Simulation summary

GaCu$_{2}$Pd$_{4}$Sr (#166) by r²SCAN → cell volume per atom 17.2 Å³/atom
RhZrMg (#62) by r²SCAN → cell volume per atom 18.5 Å³/atom
CrHgKF$_{6}$ (#163) by r2SCAN+U → cell volume per atom 16.8 Å³/atom
GaRuV$_{4}$ (#123) by r²SCAN → cell volume per atom 13.6 Å³/atom
C$_{10}$H$_{20}$CuN$_{2}$O$_{4}$ (#1) by r2SCAN+rVV10 → cell volume per atom 7.7 Å³/atom; vs expt.: volume = 8.20 Å³/atom (295 K, diffraction)
Ti4VIr3 (I4/mmm) by r²SCAN → cell volume per atom 14.7 Å³/atom
Cu$_{2}$Cr$_{2}$O$_{7}$ (copper(I) dichromate) (#43) by r2SCAN+U → cell volume per atom 12.2 Å³/atom
Ba$_{9}$As$_{4}$S$_{15}$ (#160) by r2SCAN+rVV10 → cell volume per atom 29.5 Å³/atom
Ta$_{2}$Ba$_{2}$S$_{7}$ (#12) by r2SCAN+rVV10 → cell volume per atom 32.1 Å³/atom
CuNiBaSi (#164) by r²SCAN → cell volume per atom 20.5 Å³/atom
Ba3Ag4Sn4 (Immm) by r²SCAN → cell volume per atom 30.1 Å³/atom
Bi$_{2}$Zr (#58) by r2SCAN+rVV10 → cell volume per atom 26.9 Å³/atom
Pd$_{3}$YSb$_{2}$ (#12) by r²SCAN → cell volume per atom 20.3 Å³/atom
VNa$_{2}$PN$_{4}$ (#82) by r²SCAN → cell volume per atom 12.4 Å³/atom
GaTiMg$_{2}$ (#123) by r²SCAN → cell volume per atom 18.0 Å³/atom
Zn$_{6}$ZrY$_{2}$ (#191) by r²SCAN → cell volume per atom 18.8 Å³/atom
Mo$_{3}$Nb$_{3}$Ta$_{2}$ (#71) by r²SCAN → cell volume per atom 17.0 Å³/atom
NH$_{4}$FrF$_{2}$ (#62) by r²SCAN → cell volume per atom 13.3 Å³/atom
Nb2VPd9 (P4/mmm) by r²SCAN → cell volume per atom 15.2 Å³/atom
GaCu$_{2}$Mg (#194) by r²SCAN → cell volume per atom 14.7 Å³/atom
Zr$_{3}$Si (#62) by r²SCAN → cell volume per atom 20.9 Å³/atom
Na2CuP4O12 (C2/c) by r2SCAN+U → cell volume per atom 12.8 Å³/atom; vs expt.: volume = 12.63 Å³/atom (diffraction)
AlGaIrCo (#216) by r²SCAN → cell volume per atom 12.8 Å³/atom
Sn$_{2}$Al$_{4}$NiCa$_{2}$ (#139) by r²SCAN → cell volume per atom 21.1 Å³/atom
ZrCe$_{2}$Rb$_{3}$S$_{6}$ (#12) by r2SCAN+rVV10 → cell volume per atom 27.6 Å³/atom
V$_{3}$O$_{2}$F$_{6}$ (#2) by r2SCAN+U → cell volume per atom 11.9 Å³/atom
Na2BiAsSe4 (P2/m) by r2SCAN+rVV10 → cell volume per atom 24.6 Å³/atom
Ag4GaAl2 (P3m1) by r²SCAN → cell volume per atom 16.7 Å³/atom
PtYGeSi (#63) by r²SCAN → cell volume per atom 18.8 Å³/atom
CaPt2In3 (Pn-3m) by r²SCAN → cell volume per atom 23.2 Å³/atom
C$_{30}$H$_{16}$N$_{4}$ (#2) by r2SCAN+rVV10 → cell volume per atom 9.8 Å³/atom
Ni$_{3}$Co$_{2}$La (#65) by r²SCAN → cell volume per atom 14.4 Å³/atom